Calculated properties

Compound & Symmetry & System & Functional & Remark & Result & experiment \\
\hline
L12 Pt$_{3}$Fe & - & (111) surface, thickness t = 8.9 Å & vdW-DF-cx & not the ground state; doubtful & DOS within ~0.2 eV of E$_{F}$ 1.028 states/eV per atom & - \\
Ti$_{2}$Pd$_{3}$ & Cmcm & (001) surface, thickness t = 9.3 Å & PBE & - & DOS within ~0.2 eV of E$_{F}$ 0.983 states/eV per atom & - \\
HfTe2 & P-3m1 & sheet, 1 layer & LDA & - & DOS within ~0.2 eV of E$_{F}$ 0.310 states/eV per atom & - \\
L10 FePt & P4/mmm & - & PBE & - & DOS within ~0.2 eV of E$_{F}$ 0.622 states/eV per atom; average electron speed at the Fermi level 5.363 10⁵ m/s; spin polarization near E$_{F}$ -40.47 %; highest spin magnetic moment among all atomic sites 2.893 μ_B & ordered moment 2.8 μB (for Fe, by neutron diffraction, on a bulk sample) \\
C11b MoSi$_{2}$ & - & (001) surface, thickness t = 3.9 Å & PBE & - & DOS within ~0.2 eV of E$_{F}$ 1.254 states/eV per atom & - \\
B2 GaCo & Pm-3m & (110) surface, thickness t = 12.2 Å & PBEsol & - & DOS within ~0.2 eV of E$_{F}$ 0.604 states/eV per atom & - \\
Ru & Fm-3m & - & revPBE & - & DOS within ~0.2 eV of E$_{F}$ 1.061 states/eV per atom; average electron speed at the Fermi level 6.912 10⁵ m/s & - \\
Hf$_{4}$AuCu & C2/m & (100) surface, thickness t = 5.7 Å & PBE & - & DOS within ~0.2 eV of E$_{F}$ 2.231 states/eV per atom & - \\
Cu$_{2}$TlTe$_{2}$ & I4/mmm & (100) surface, thickness t = 3.9 Å & PBE & - & DOS within ~0.2 eV of E$_{F}$ 0.469 states/eV per atom & - \\
TaVRu$_{2}$ & P4/mmm & - & rSCAN & - & DOS within ~0.2 eV of E$_{F}$ 0.877 states/eV per atom; average electron speed at the Fermi level 3.672 10⁵ m/s & - \\
Ti$_{2}$S$_{2}$Se & P-3m1 & sheet, 2-layer slab & PBEsol & doubtful & DOS within ~0.2 eV of E$_{F}$ 0.670 states/eV per atom & - \\
ordered Zr$_{0.5}$Ti$_{0.5}$N & R-3m & - & PBEsol & - & DOS within ~0.2 eV of E$_{F}$ 0.405 states/eV per atom & - \\
FeTi$_{2}$S$_{4}$ & C2/m & (110) surface, thickness t = 9.5 Å & r2SCAN & doubtful & DOS within ~0.2 eV of E$_{F}$ 0.565 states/eV per atom & - \\
TiTa$_{2}$W$_{3}$ & P2/m & - & r2SCAN & - & DOS within ~0.2 eV of E$_{F}$ 0.901 states/eV per atom & - \\
B2 CoFe & Pm-3m & - & r2SCAN & - & DOS within ~0.2 eV of E$_{F}$ 0.355 states/eV per atom; average electron speed at the Fermi level 6.536 10⁵ m/s; spin polarization near E$_{F}$ -28.05 %; highest spin magnetic moment among all atomic sites 3.041 μ_B & ordered moment 2.9 μB (for Fe, ordered alloy, neutron diffraction and magnetometer) \\
NbSTe & R3m & sheet, 2-layer slab & PBE & doubtful: the k-mesh, or the interpolation on it, may be too coarse & DOS within ~0.2 eV of E$_{F}$ 1.071 states/eV per atom & - \\
rock-salt LaSb & Fm-3m & (001) surface, 9.8 Å film & r²SCAN+D4 & doubtful & DOS within ~0.2 eV of E$_{F}$ 0.046 states/eV per atom & - \\
Rh & - & (111) surface, thickness t = 4.4 Å & PBE+SOC & - & DOS within ~0.2 eV of E$_{F}$ 1.830 states/eV per atom & - \\
tistarite (Ti$_{2}$O$_{3}$) & - & (10-11) surface, thickness t = 6.3 Å & PBEsol & - & DOS within ~0.2 eV of E$_{F}$ 0.422 states/eV per atom & - \\
VSn$_{2}$PtS$_{8}$ & P2 & sheet, 1L & vdW-DF2 & doubtful: the cell's symmetry or starting geometry may have kept it from a lower structure & DOS within ~0.2 eV of E$_{F}$ 0.267 states/eV per atom & - \\
Al$_{3}$Ni$_{2}$ & - & (0001) film, roughly 10 Å in thickness, outermost Al sites occupied by Pt & PBEsol & - & DOS within ~0.2 eV of E$_{F}$ 0.524 states/eV per atom & - \\
Ti2CN & Pmmn & (010) surface, 4.2 Å film & PBE & - & DOS within ~0.2 eV of E$_{F}$ 0.405 states/eV per atom & - \\
WCrSi$_{4}$ & C2/m & (100) surface, thickness t = 3.8 Å & rev-vdW-DF2 & doubtful & DOS within ~0.2 eV of E$_{F}$ 1.340 states/eV per atom & - \\
Au & - & (111) surface, thickness t = 7.1 Å & PBEsol & - & DOS within ~0.2 eV of E$_{F}$ 0.317 states/eV per atom & - \\
NiCu$_{2}$Al & P3m1 & - & PBE & - & DOS within ~0.2 eV of E$_{F}$ 0.468 states/eV per atom; average electron speed at the Fermi level 4.981 10⁵ m/s; Hill shear modulus 54.09 GPa; aggregate Young's modulus Y (VRH) 143.1 GPa; stiffness matrix element C11 195.7 GPa; stiffness matrix element C12 107.7 GPa & - \\
C54 TiGe$_{2}$ & Fddd & (001) surface, thickness t = 6.5 Å & PBEsol & - & DOS within ~0.2 eV of E$_{F}$ 1.052 states/eV per atom & - \\
CoNiSi$_{4}$ & C2/m & (001) surface, thickness t = 12.8 Å & LDA & - & DOS within ~0.2 eV of E$_{F}$ 0.358 states/eV per atom & - \\
LaIrSi3 & I4mm & (100) surface, 6.4 Å film & r2SCAN & doubtful & DOS within ~0.2 eV of E$_{F}$ 0.339 states/eV per atom & - \\
HfIrSi$_{2}$ & Pmn2$_{1}$ & - & revPBE & - & DOS within ~0.2 eV of E$_{F}$ 0.396 states/eV per atom & - \\
YCuCoP$_{2}$ & I-4m2 & (100) surface, thickness t = 3.9 Å & PBEsol & doubtful & DOS within ~0.2 eV of E$_{F}$ 0.393 states/eV per atom & - \\
TaWO$_{4}$ & Cmmm & (100) surface, thickness t = 14.0 Å & PBEsol & - & DOS within ~0.2 eV of E$_{F}$ 0.461 states/eV per atom & - \\
MgAg$_{3}$ & - & (100) film, roughly 8 Å in thickness, outermost Mg sites occupied by Cd & PBEsol & doubtful & DOS within ~0.2 eV of E$_{F}$ 0.320 states/eV per atom & - \\